First-principles data

Within PBE0, InAl2Sb3 in I-4m2 (on the lattice of GaAl2Sb3) is found to have a calculated bandgap of 2.24 eV.
Within DFT-PBE, Li4H3O3I in P21/m is found to have a lowest Γ-point phonon frequency excluding acoustic modes (imaginary reported as negative) of 43.40 cm^-1, an average high-frequency dielectric constant of 2.607 and a zero-frequency electronic refractive index (directional average) of 1.614.
Measurements on FeF3 (R-3c) find a = 5.194, c = 13.335 Å (diffraction) and a density of 3.52 g/cm³ (293 K). Within DFT-PBE, α-FeF3 is found to have a lattice parameter c of 13.48 Å, a volumetric mass density of 3.280 g/cm3, a mean nearest-neighbour (NN) spacing of 1.946 Å, a shortest Fe nearest-neighbour distance of 1.946 Å and a distance from iron to the furthest atom in its first coordination sphere of 1.946 Å.
Within DFT (LDA), Pb4HgSnS6 in P-3m1 is found to have a harmonic mean of the directional hole effective masses of 0.273 m0.
GeSb2S4 in I-4m2 (at 1 GPa) was studied in PET-MAD-S 1.6 (machine-learned potential), where its volume equals 22.8 Å³/atom.
Experiment gives SiO2 (amorphous, fused quartz) a density of 2200 kg/m³ (298 K). Within DFT-r2SCAN, moganite (SiO2) is found to have a lattice parameter a of 13.81 Å, a unit cell dimension b of 4.858 Å, a lattice parameter c of 8.723 Å, a volumetric mass density of 2.629 g/cm3, a mean nearest-neighbour (NN) spacing of 1.612 Å and a cell angle beta (conventional cell) of 128.9 °.
NiAs-type SnCu in P63/mmc was studied in PET-OMat-S (machine-learned potential), where its lowest Γ-point phonon frequency excluding acoustic modes (imaginary reported as negative) equals 100.7 cm^-1.
ordered ZnS0.5Te0.5 in P3m1 (-2.25% biaxial strain in the (11-20) plane, other dimensions held) was studied in HSE06@PBE, where its calculated minimum direct band gap equals 1.108 eV.
Within SevenNet-0 (machine-learned potential), LaYAl2O6 in P4/mmm is found to have a volume of 10.7 Å³/atom.
ordered Zr0.5Hf0.5Si in Pmmm (on the lattice of ZrTiSi2) was studied in DFT-PBE, where its DOS near E_F (about ±0.2 eV) equals 0.405 states/eV per atom and its avg. Fermi velocity v_F equals 5.420 10⁵ m/s.
Within DFT-PBE, LiBS2 in I-42d is found to have a formation energy per atom of -0.81 eV/atom.
Experimentally, unstrained WS2 (P63/mmc) has a volume of 17.68 Å³/atom (diffraction). Within PET-OMAD-S+D3(BJ) (machine-learned potential), WS2 in P63/mmc (+1% uniaxial strain along [11-20]) is found to have a volume of 16.6 Å³/atom.
Within DFT-PBEsol, Ag6GeCrS8 in Pm (-2% biaxial strain in the (010) plane) is found to have a strain-induced change in total energy of 3.975 meV atom⁻¹ and an average in-plane stress (tensile positive) of -1.486 GPa.
Within DFT-PBEsol, Li2MnF4 in Cmmm (-1% biaxial strain in the (001) plane) is found to have a largest single-site spin moment (m_max) of 4.547 μB, a strain-induced change in total energy of 1.001 meV atom⁻¹ and an average in-plane stress (tensile positive) of -0.934 GPa.
Within DFT-PBE, MgCo2O4 in Pmmn is found to have a calculated bandgap of 0.63 eV.
Within PBE+D3, ordered Mg0.75Zn0.25O in P4/mmm is found to have a formation energy per atom of -2.42 eV/atom.
Mg2SiGeO6 in Cm (+1.12% shear strain between [010] and [100]) was studied in rigid-ion Morse (force field), where its strain-induced change in total energy equals -10.43 meV atom⁻¹ and its σ_shear equals 1.328 GPa.
Experimentally, unstrained TlBr (CsCl type, Pm-3m) has a band gap of 2.7 eV (approximate). NaCl-type TlBr (on the lattice of TlI) was studied in AM05, where its calculated bandgap equals 2.46 eV.
Within DFT-PBEsol, ordered Sc0.75In0.25N in P4/mmm (-1% uniaxial strain along [100]) is found to have a lattice parameter c of 9.115 Å, a volumetric mass density of 5.518 g/cm3, a mean nearest-neighbour (NN) spacing of 2.226 Å, a shortest N nearest-neighbour distance of 2.199 Å, a distance from nitrogen to the furthest atom in its first coordination sphere of 2.359 Å and an avg. transverse strain ε_T of 0.214 %.
As measured, CoSi2 (Fm-3m) has a Young's modulus of 160 GPa, a C11 of 225 GPa (single crystal, 298 K, ultrasonic) and a C12 of 138 GPa (single crystal, 298 K, ultrasonic). Within DFT-r2SCAN, fluorite-type CoSi2 in Fm-3m is found to have a DOS near E_F (about ±0.2 eV) of 0.325 states/eV per atom, an avg. Fermi velocity v_F of 7.797 10⁵ m/s, a G_Hill of 75.47 GPa, a VRH-averaged elastic modulus E of 200.7 GPa, an elastic modulus C11 of 264.5 GPa and an elastic modulus C12 of 162.9 GPa.
Within DFT-PBE, Co3NiSiPb in P3m1 is found to have a total magnetic moment per atom of 0.40 μB/atom.
Mo3Re in P4/mmm was studied in DFT-r2SCAN, where its lattice parameter a equals 4.441 Å, its lattice parameter c equals 3.136 Å, its volumetric mass density equals 12.73 g/cm3 and its mean nearest-neighbour (NN) spacing equals 2.718 Å.
Experiment gives MgPb2TeO6 (Fm-3m) a volume of 12.79 Å³/atom (diffraction). Within PET-OMat-S (machine-learned potential), MgPb2TeO6 in P4/mmm (P4/mmm order with 33% unlike pairs) is found to have a volume of 13.5 Å³/atom.
Within SevenNet-0 (machine-learned potential), TiTaMoCo9 in P4mm is found to have a formation energy per atom of -0.18 eV/atom.